DFT results

formula, symmetry, case, observed, method, remark, result
Ag₇Al, No. 123, "Ni substituting for Al, site fraction 1/4", -, HSE06 hybrid DFT, doubtful, ΔE_sub 1.0 eV
chalcopyrite cadmium germanium phosphide, -, "Pd substituting for Ge, 6.25% Pd-doped", -, DFT (PBEsol), "doubtful: the moment doesn't fit the electron count, so bands are partly filled on this k-mesh", net μ_spin per cell 0.764 Bohr magnetons; highest spin magnetic moment among all atomic sites 0.137 Bohr magnetons
Mg₂Sc₂Ag₃(0001) surface, No. 166, 14.2-Å-thick slab, -, HSE06 hybrid DFT, -, theoretical band gap 0.0 eV
Sc₃Te₄, No. 65, "vanadium substituting for Sc (site 1 of 2), site fraction 1/12", -, DFT (PBEsol), -, density of states N(E) averaged over approximately E_F ± 0.4 eV 0.391 states/eV per atom; spin polarization around the Fermi energy 11.49 %; net μ_spin per cell 2.506 Bohr magnetons; highest spin magnetic moment among all atomic sites 2.310 Bohr magnetons
Cd₂ZnSe₃, No. 44, "Au substituting for Cd, site fraction 1/10", -, r2SCAN+SOC, doubtful: it includes the strain energy of another functional's geometry, ΔE_sub 2.5 eV
Ba₄AuAg₂(010) surface, No. 12, 12.0-Å-thick slab, -, DFT (PBEsol), -, work function φ 2.5 eV
Na2LaSbTe3S, Pm, -, -, PET-OMAD-S (machine-learned potential), -, formation energy -0.9 eV/atom
Cu₃NbS₃Se, No. 160, "P substituting for Se, site fraction 1/4", -, r2SCAN meta-GGA, -, ΔE_sub 1.7 eV
K₂SbBr₅(001) surface, No. 5, 15.7-Å-thick slab, -, DFT (PBEsol), -, specific surface energy 0.1 J/m2
In₂Au₂Sn(010) surface, No. 11, 9.4-Å-thick slab, -, r2SCAN meta-GGA, -, average nearest-neighbor distance 2.782 Å; slab thickness between the outermost nuclei 7.600 Å; separation of the closest pair of atoms 2.712 Å
Zr₂TaNbTe₈, No. 164, "Sb substituting for Te (site 1 of 4), site fraction 1/24", -, r2SCAN+D3(BJ), -, density of states N(E) averaged over approximately E_F ± 0.4 eV 0.467 states/eV per atom
Co₂Ag₅Al, No. 99, -, -, PBEsol+DMFT, -, largest screened d-shell local moment in the paramagnetic phase 1.884 Bohr magnetons; maximum short-time (τ = 0) d-shell moment 1.973 Bohr magnetons
Fe₂Ti₃O₈, No. 12, -, -, r2SCAN meta-GGA, -, mean interatomic distance between iron and its 5 nearest neighbouring atoms 2.062 Å
PtGaSi(101) surface, No. 129, 10.1-Å-thick slab, -, HISS, -, theoretical band gap 0.0 eV
Ca2Ni3AgSb4, P-4m2, -, -, HSE06 hybrid DFT, -, density of states N(E) averaged over approximately E_F ± 0.4 eV 0.368 states/eV per atom
titanium orthosilicate (TiSiO₄), No. 216, "neutral Li interstitial, calculated in a cell of 24 atoms", -, BEEF-vdW, -, theoretical largest E_g near the Fermi energy 4.011 eV; theoretical E_LUMO − E_HOMO 0.000 eV
Nb₁₅Rh, No. 221, "Zr substituting for Nb (site 4 of 4), site fraction 1/30", -, r2SCAN+SOC, doubtful: it includes the strain energy of another functional's geometry, ΔE_sub 0.3 eV
L12 Mn₃Ge, No. 221, "Cu substituting for Ge, site fraction 1/8", -, PBEsol+DMFT, -, largest screened d-shell local moment in the paramagnetic phase 3.012 Bohr magnetons; maximum short-time (τ = 0) d-shell moment 3.320 Bohr magnetons
Mo₄Al₃, No. 139, "neutral Mo monovacancy (next to 5 Al and 9 Mo), calculated in a cell of 35 atoms", -, DFT-LDA, -, density of states N(E) averaged over approximately E_F ± 0.4 eV 0.506 states/eV per atom
ZrTa₂WC₄, No. 12, -, -, r2SCAN meta-GGA, -, elastic Debye temperature θ_D 594.5 K
BaZrO3, I4/mcm, -, "BaZrO3 (Pm-3m): band gap 4.93 eV (powder, diffuse reflectance)", HISS, doubtful, theoretical largest E_g near the Fermi energy 5.551 eV; theoretical E_LUMO − E_HOMO 5.551 eV
TaRh₂Zn(100) surface, No. 139, 6.1-Å-thick slab, -, DFT (PBEsol), -, density of states N(E) averaged over approximately E_F ± 0.2 eV 1.005 states/eV per atom
Zr₄C₂N, No. 65, -, -, vdW-DF-C09, doubtful: it includes the strain energy of another functional's geometry, "E_mix (ref. Zr₄N₃ and Zr₄C₃, both Cmmm) -10.92 meV atom⁻¹"
zinc silicate phase II, -, "Mo substituting for Si, site fraction 1/6", -, SCAN+rVV10, doubtful: it includes the strain energy of another functional's geometry, ΔE_sub 5.1 eV